With PET-OMAD-S (machine-learned potential), we obtain for Y2LuB6 (space group R-3m) a shear modulus (VRH average) of 145.2 GPa, a Hill-averaged Young's modulus of 337.4 GPa, a highest Γ-point phonon frequency of the simulation cell of 666.5 cm^-1, an alloy formation enthalpy from the P6/mmm parent compounds YB2 and LuB2 of 10.26 meV atom⁻¹, a Voigt-Reuss-Hill Poisson ratio ν_VRH of 0.162 and a longitudinal sound velocity vl (polycrystalline) of 7.323 km/s. With PBEsol, we obtain for tetragonal HgCdSe2 (space group P-4m2, #115) a shear modulus (VRH average) of 14.70 GPa, a Hill-averaged Young's modulus of 40.29 GPa, a c11 of 76.72 GPa, a c12 of 32.63 GPa, a c13 of 46.35 GPa and a c33 of 62.28 GPa. With PET-OMAD-S (machine-learned potential), we obtain for SrMg2Si2 (space group P-3m1) a shear modulus (VRH average) of 12.55 GPa, a Hill-averaged Young's modulus of 34.02 GPa, a c11 of 58.18 GPa, a c12 of 36.57 GPa, a c13 of 32.40 GPa and a c33 of 41.75 GPa. With PET-OMAD-S (machine-learned potential), we obtain for hexagonal PtCu (space group P-6m2, #187) a shear modulus (VRH average) of 71.69 GPa, a Hill-averaged Young's modulus of 192.4 GPa, a c11 of 346.7 GPa, a c12 of 164.1 GPa, a c13 of 120.5 GPa and a c33 of 327.7 GPa. With PBEsol, we obtain for galena (lead sulfide) a shear modulus (VRH average) of 33.25 GPa, a Hill-averaged Young's modulus of 84.28 GPa, a c11 of 149.3 GPa, a c12 of 15.88 GPa and a c44 of 20.02 GPa. When PbS (Fm-3m) is measured, the shear modulus is 33 GPa (cubic, 293 K, polycrystal average from single-crystal data), the Young's modulus is 83.3 GPa (galena), the C11 is 127 GPa (rock salt, 300 K), the C12 is 28.9 GPa (galena, 298 K) and the C44 is 25 GPa (single crystal). With MACE-MPA-0 (machine-learned potential), we obtain for cubic LaZn (space group Pm-3m, #221) a shear modulus (VRH average) of 21.91 GPa, a Hill-averaged Young's modulus of 56.32 GPa, a c11 of 61.24 GPa, a c12 of 35.02 GPa, a c44 of 30.90 GPa and a Voigt-Reuss-Hill Poisson ratio ν_VRH of 0.285. Calculations on cubic scandium phosphide (space group Fm-3m, #225) (fixed ScAs cell) with PET-OMat-S (machine-learned potential) yield a shear modulus (VRH average) of 49.57 GPa, a Hill-averaged Young's modulus of 118.3 GPa, a c11 of 134.9 GPa, a c12 of 28.95 GPa, a c44 of 47.44 GPa and a Voigt-Reuss-Hill Poisson ratio ν_VRH of 0.193. With PET-OMAD-S (machine-learned potential), we obtain for chalcopyrite lithium gallium telluride a shear modulus (VRH average) of 11.51 GPa, a Hill-averaged Young's modulus of 30.35 GPa, a c11 of 36.96 GPa, a c12 of 19.08 GPa, a c13 of 25.20 GPa and a c33 of 40.11 GPa. With PBEsol, we obtain for cubic Ni4Lu3YSb4 (space group P-43m, #215) a shear modulus (VRH average) of 66.18 GPa, a Hill-averaged Young's modulus of 164.1 GPa, a highest Γ-point phonon frequency of the simulation cell of 218.6 cm^-1, an alloy formation enthalpy from the F-43m parent compounds LuNiSb and YNiSb of 1.671 meV atom⁻¹, a Voigt-Reuss-Hill Poisson ratio ν_VRH of 0.240 and a longitudinal sound velocity vl (polycrystalline) of 4.566 km/s. With PET-OMAD-S (machine-learned potential), we obtain for orthorhombic titanium monoboride (space group Pnma, #62) a shear modulus (VRH average) of 163.3 GPa, a Hill-averaged Young's modulus of 379.0 GPa, a Voigt-Reuss-Hill Poisson ratio ν_VRH of 0.161, a longitudinal sound velocity vl (polycrystalline) of 9.286 km/s, a shear sound speed (polycrystalline) of 5.904 km/s and a Debye temperature from elastic wave velocities of 885.4 K. As measured, it has a Young's modulus of 371 GPa and a Debye temperature of 662 K (calorimetric, traces of TiB2, low-temperature specific heat). Calculations on trigonal VZr2CN2 (space group P-3m1, #164) with SevenNet-0 (machine-learned potential) yield a shear modulus (VRH average) of 53.60 GPa, a Hill-averaged Young's modulus of 150.8 GPa, a c11 of 344.2 GPa, a c12 of 223.6 GPa, a c13 of 229.7 GPa and a c33 of 390.1 GPa. With PET-OMAD-S (machine-learned potential), we obtain for BAlN2 (space group P-4m2) a shear modulus (VRH average) of 166.5 GPa, a Hill-averaged Young's modulus of 412.0 GPa, a c11 of 538.1 GPa, a c12 of 52.23 GPa, a c13 of 169.8 GPa and a c33 of 496.4 GPa. Calculations on zinc-blende SiGe (space group F-43m) with PET-OMAD-S (machine-learned potential) yield a shear modulus (VRH average) of 46.44 GPa, a Hill-averaged Young's modulus of 115.9 GPa, a c11 of 120.8 GPa, a c12 of 54.38 GPa, a c44 of 58.12 GPa and a Voigt-Reuss-Hill Poisson ratio ν_VRH of 0.248. With PBEsol, we obtain for B3 aluminum phosphide (at 1.5 gigapascals) a shear modulus (VRH average) of 45.91 GPa, a Hill-averaged Young's modulus of 118.2 GPa, a c11 of 133.4 GPa, a c12 of 72.47 GPa and a c44 of 60.43 GPa. With PBEsol, we obtain for trigonal AlGaP2 (space group P3m1, #156) (+1% uniaxial strain parallel to [0001]) a shear modulus (VRH average) of 47.90 GPa, a Hill-averaged Young's modulus of 120.5 GPa, a c11 of 154.7 GPa, a c12 of 55.05 GPa and a c13 of 37.92 GPa. With PET-OMAD-S (machine-learned potential), we obtain for α-tantalum a shear modulus (VRH average) of 25.75 GPa, a Hill-averaged Young's modulus of 73.69 GPa, a c11 of 205.3 GPa, a c12 of 163.4 GPa, a c44 of 29.54 GPa and a highest Γ-point phonon frequency of the simulation cell of 167.2 cm^-1. As measured, Ta (Im-3m) has a shear modulus of 69 GPa (bcc (A2)), a Young's modulus of 186.2 GPa (bcc), a C11 of 267 GPa (single crystal, 300 K), a C12 of 154.46 GPa (cubic, single crystal, 298 K) and a C44 of 82 GPa (bcc, 300 K, adiabatic). With PET-OMAD-S (machine-learned potential), we obtain for tetragonal Rh2SrP2 (space group I4/mmm, #139) a shear modulus (VRH average) of 36.65 GPa, a Hill-averaged Young's modulus of 95.69 GPa, a c11 of 181.5 GPa, a c12 of 83.18 GPa, a c13 of 49.51 GPa and a c33 of 83.94 GPa. Calculations on rock-salt sodium fluoride with PBEsol yield a shear modulus (VRH average) of 32.03 GPa, a Hill-averaged Young's modulus of 79.08 GPa, a c11 of 105.0 GPa, a c12 of 21.86 GPa and a c44 of 26.88 GPa. Experimentally, it has a shear modulus of 30.7 GPa, a Young's modulus of 77 GPa (cubic, 293 K, polycrystal average from single-crystal data), a C11 of 96.3 GPa (300 K), a C12 of 23.8 GPa (NaCl type, single crystal, 300 K) and a C44 of 28 GPa (single crystal). Calculations on hexagonal CuSrP (space group P6_3/mmc, #194) with PET-OMAD-S (machine-learned potential) yield a shear modulus (VRH average) of 48.19 GPa, a Hill-averaged Young's modulus of 116.8 GPa, a c11 of 157.7 GPa, a c12 of 36.05 GPa, a c13 of 34.91 GPa and a c33 of 96.38 GPa. With PET-OMAD-S (machine-learned potential), we obtain for L12 ZnPt3 a shear modulus (VRH average) of 69.88 GPa, a Hill-averaged Young's modulus of 189.0 GPa, a c11 of 275.9 GPa, a c12 of 182.7 GPa, a c44 of 91.71 GPa and a highest Γ-point phonon frequency of the simulation cell of 215.9 cm^-1. Calculations on GaBAs2 (space group P-4m2) with PBEsol yield a shear modulus (VRH average) of 67.06 GPa, a Hill-averaged Young's modulus of 163.6 GPa, a c11 of 194.0 GPa, a c12 of 29.42 GPa and a c13 of 61.91 GPa. With EAM (force field), we obtain for hexagonal TiAl (space group P6_3/mmc, #194) a shear modulus (VRH average) of 23.65 GPa, a Hill-averaged Young's modulus of 62.38 GPa, a c11 of 104.3 GPa, a c12 of 54.06 GPa, a c13 of 29.05 GPa and a c33 of 90.20 GPa. Experiment gives TiAl (P4/mmm) a shear modulus of 66 GPa and a Young's modulus of 173 GPa. With PBEsol, we obtain for CdZnSe2 (space group P-4m2) a shear modulus (VRH average) of 20.63 GPa, a Hill-averaged Young's modulus of 55.34 GPa, a c11 of 90.62 GPa, a c12 of 32.16 GPa and a c13 of 50.15 GPa. Calculations on zinc-blende ZnO (at 3 gigapascals) with PBEsol yield a shear modulus (VRH average) of 36.16 GPa, a Hill-averaged Young's modulus of 100.9 GPa, a c11 of 182.6 GPa, a c12 of 148.9 GPa and a c44 of 59.90 GPa. Experimentally, ZnO (P63mc) at ambient pressure has a shear modulus of 45.5 GPa (single crystal, 298 K) and a Young's modulus of 123 GPa (298 K, isotropic average from single-crystal elastic constants). Calculations on tetragonal calcium thioaluminate (space group I-4, #82) with PBEsol yield a shear modulus (VRH average) of 18.68 GPa, a Hill-averaged Young's modulus of 47.09 GPa, a c11 of 88.69 GPa, a c12 of 18.86 GPa and a c13 of 22.42 GPa. With MACE-MPA-0 (machine-learned potential), we obtain for WMoCSi (space group P3m1) a shear modulus (VRH average) of 86.04 GPa, a Hill-averaged Young's modulus of 229.8 GPa, a c11 of 344.5 GPa, a c12 of 159.2 GPa, a c13 of 187.1 GPa and a c33 of 335.6 GPa. Calculations on cubic AgCu3I4 (space group P-43m, #215) with GFN1-xTB (tight binding) yield a shear modulus (VRH average) of 14.60 GPa, a Hill-averaged Young's modulus of 39.94 GPa, an alloy formation enthalpy from the F-43m parent compounds CuI and AgI of -3.990 meV atom⁻¹, a Voigt-Reuss-Hill Poisson ratio ν_VRH of 0.368, a longitudinal sound velocity vl (polycrystalline) of 3.606 km/s and a shear sound speed (polycrystalline) of 1.648 km/s. Calculations on rock-salt RbI (space group Fm-3m) with rSCAN yield a shear modulus (VRH average) of 5.55 GPa, a Hill-averaged Young's modulus of 14.17 GPa, a c11 of 26.82 GPa, a c12 of 2.52 GPa and a c44 of 3.08 GPa. In experiments on RbI (Fm-3m), the shear modulus is 5.02 GPa (rock salt, 300 K, Hill average of measured single-crystal constants, ultrasonic pulse), the Young's modulus is 13 GPa (polycrystal, 298 K), the C11 is 25.6 GPa (single crystal, 298 K, adiabatic), the C12 is 3.82 GPa (cubic, single crystal, 300 K) and the C44 is 2.79 GPa (cubic, single crystal, 260 K). With MACE-MPA-0 (machine-learned potential), we obtain for tetragonal GaInTe2 (space group P4/mmm, #123) a shear modulus (VRH average) of 19.07 GPa, a Hill-averaged Young's modulus of 49.97 GPa, a c11 of 67.18 GPa, a c12 of 36.70 GPa, a c13 of 26.15 GPa and a c33 of 81.77 GPa. Calculations on trigonal SnInAuPd2 (space group P3m1, #156) with PET-MAD-S 1.6 (machine-learned potential) yield a shear modulus (VRH average) of 28.73 GPa, a Hill-averaged Young's modulus of 79.12 GPa, a c11 of 147.4 GPa, a c12 of 98.62 GPa, a c13 of 69.86 GPa and a c33 of 193.4 GPa. Calculations on NaCl-type strontium oxide (at 12 gigapascals) with PBE yield a shear modulus (VRH average) of 68.70 GPa, a Hill-averaged Young's modulus of 176.4 GPa, a c11 of 273.2 GPa, a c12 of 67.07 GPa and a c44 of 52.09 GPa. In the lab, SrO (Fm-3m) at ambient pressure shows a shear modulus of 58.1 GPa (298 K), a Young's modulus of 142.3 GPa (300 K, Hill average of single-crystal elastic constants) and a C44 of 56 GPa. In the lab, SrO (NaCl type, Fm-3m) at ambient pressure shows a C11 of 173 GPa (single crystal, 298 K). In the lab, SrO (cubic, Fm-3m) at ambient pressure shows a C12 of 43.5 GPa (single crystal, 300 K). With LDA, we obtain for NaI (space group Fm-3m) a shear modulus (VRH average) of 10.71 GPa, a Hill-averaged Young's modulus of 27.43 GPa, a c11 of 44.62 GPa, a c12 of 8.95 GPa and a c44 of 7.51 GPa. When it is measured, the shear modulus is 8.59 GPa, the Young's modulus is 22 GPa, the C11 is 29.31 GPa (single crystal, 293 K, ultrasonic), the C12 is 9.12 GPa (single crystal, 300 K) and the C44 is 7.33 GPa (single crystal, 300 K).